Simulation summary

Crystal & Symmetry & System & Method & Remark & Atomic volume [Å3/atom] & lab value \\
\hline
Ru2Ga3 & I4/mmm & - & MACE-MPA-0 (machine-learned potential) & - & 14 & - \\
Cr₃CuIr₂Zr₆ & #65 & - & DFT (r2SCAN) & - & 18 & - \\
ordered Mg₀.₅Zn₀.₅Se & #166 & -3.6% biaxial strain parallel to (10-10) & DFT (r2SCAN) & - & 19 & - \\
cubic inverse perovskite Ba₃NSn & - & - & DFT (r2SCAN) & - & 34 & - \\
BiCsRb₂ & #225 & - & DFT (r2SCAN) & - & 47 & - \\
SrCaZnGa & F-43m & - & DFT (r2SCAN) & - & 27 & - \\
ordered Zn₂Ta₀.₅Nb₀.₅N₃ & #5 & - & vdW-DF3-opt1 & - & 12 & - \\
Co₄N & #221 & +3% biaxial strain parallel to (111) & DFT (PBEsol) & - & 10 & - \\
FeNaS₂ & #12 & - & hybrid DFT (HSE06) & not the ground state; doubtful: it relaxed to a cell whose proportions differ from the given one's by over 8% & 18 & FeNaS2 (I222): volume = 22.84 Å³/atom (diffraction) \\
FNa₃Te & #221 & 6 GPa & DFT-LDA & - & 17 & - \\
SnZr3 & I4/mmm & - & DFT-LDA & - & 21 & SnZr3 (Pm-3n): volume = 22.31 Å³/atom (diffraction) \\
Po₂Rb₃Se₂Ta & #42 & - & PET-MAD-S 1.6 (machine-learned potential) & - & 41 & - \\